| crystal | space group | theory | remark | result | experiment |
|---|---|---|---|---|---|
| L10 iron platinum | P4/mmm, no. 123 | PBE | - | highest magnetic moment on any atom 2.98 Bohr magnetons; μ_0M_s 1.37 T; absolute DOS spin polarization at EF 40 %; energy of the lowest non-ferromagnetic order relative to the ferromagnetic state 1 meV per magnetic atom | ordered moment = 2.8 μB (for Fe, by neutron diffraction, on a bulk sample), net moment = 1.7 μB/atom |
| KFeO2 | I-42d | PBE | - | highest magnetic moment on any atom 3.20 Bohr magnetons; μ_0M_s 0.00 T; energy of the lowest non-ferromagnetic order relative to the ferromagnetic state -639.7 meV per magnetic atom | KFeO2 (Pbca): ordered moment = 3.91 μB (for Fe) |
| Hf3Co2CuSn3 | P3m1 | r2SCAN | - | highest magnetic moment on any atom 0.72 Bohr magnetons; μ_0M_s 0.05 T; absolute DOS spin polarization at EF 62 %; energy of the lowest non-ferromagnetic order relative to the ferromagnetic state 10.3 meV per magnetic atom | - |
| Ag2TiIn | I4/mmm, no. 139 | r2SCAN | - | highest magnetic moment on any atom 0.99 Bohr magnetons; μ_0M_s 0.00 T; absolute DOS spin polarization at EF 0.0 %; energy of the lowest non-ferromagnetic order relative to the ferromagnetic state -70.9 meV per magnetic atom | - |
| W2MnB2 | P4/mbm, no. 127 | r2SCAN | - | highest magnetic moment on any atom 2.43 Bohr magnetons; μ_0M_s 0.00 T; absolute DOS spin polarization at EF 0.0 %; energy of the lowest non-ferromagnetic order relative to the ferromagnetic state -36 meV per magnetic atom | - |
| SrMn2P2 | P-3m1, no. 164 | r2SCAN+rVV10 | - | highest magnetic moment on any atom 3.85 Bohr magnetons; μ_0M_s 0.00 T; energy of the lowest non-ferromagnetic order relative to the ferromagnetic state -388 meV per magnetic atom | - |
| Fe3CrO6 | R32, no. 155 | r2SCAN+U | - | highest magnetic moment on any atom 3.93 Bohr magnetons; energy of the lowest non-ferromagnetic order relative to the ferromagnetic state -197 meV per magnetic atom | - |
| NbI3 | Cc | r2SCAN+rVV10 | the magnetic order is undecided | highest magnetic moment on any atom 0.69 Bohr magnetons; μ_0M_s 0.08 T; absolute DOS spin polarization at EF 100 %; energy of the lowest non-ferromagnetic order relative to the ferromagnetic state 4 meV per magnetic atom | - |
| CuAlF6 | P21/c, no. 14 | PBE | - | highest magnetic moment on any atom 0.96 Bohr magnetons; μ_0M_s 0.00 T; energy of the lowest non-ferromagnetic order relative to the ferromagnetic state -145 meV per magnetic atom | - |
| EuNiIr | P4122, no. 91 | r2SCAN | - | highest magnetic moment on any atom 6.70 Bohr magnetons; μ_0M_s 1.52 T; absolute DOS spin polarization at EF 62 %; energy of the lowest non-ferromagnetic order relative to the ferromagnetic state 48 meV per magnetic atom | - |
| KMn3O6 | P21/m, no. 11 | r2SCAN | the magnetic order is undecided | highest magnetic moment on any atom 3.22 Bohr magnetons; μ_0M_s 0.32 T; energy of the lowest non-ferromagnetic order relative to the ferromagnetic state -5 meV per magnetic atom | - |
| Rb2ReO4 | C2/m, no. 12 | r2SCAN | - | highest magnetic moment on any atom 0.28 Bohr magnetons; μ_0M_s 0.00 T; energy of the lowest non-ferromagnetic order relative to the ferromagnetic state -3 meV per magnetic atom | - |
| CuZnFe4O8 | Cm, no. 8 | r2SCAN+U | - | highest magnetic moment on any atom 4.00 Bohr magnetons; μ_0M_s 0.00 T; energy of the lowest non-ferromagnetic order relative to the ferromagnetic state -2 meV per magnetic atom | Cu0.5Zn0.5Fe2O4 (alloy, Fd-3m): saturation moment per atom = 0.671 μB |
| Y3ScH4 | P-43m, no. 215 | r2SCAN | - | highest magnetic moment on any atom 0.07 Bohr magnetons; μ_0M_s 0.11 T; absolute DOS spin polarization at EF 2 %; energy of the lowest non-ferromagnetic order relative to the ferromagnetic state 8 meV per magnetic atom | - |
| Ti3CoB2 | Amm2, no. 38 | PBE | - | highest magnetic moment on any atom 0.50 Bohr magnetons; μ_0M_s 0.05 T; absolute DOS spin polarization at EF 2 %; energy of the lowest non-ferromagnetic order relative to the ferromagnetic state 1 meV per magnetic atom | - |
| Ca3Pu2Pb3 | P63/mcm, no. 193 | r2SCAN+rVV10 | - | highest magnetic moment on any atom 5.28 Bohr magnetons; μ_0M_s 0.49 T; absolute DOS spin polarization at EF 48 %; energy of the lowest non-ferromagnetic order relative to the ferromagnetic state 14 meV per magnetic atom | - |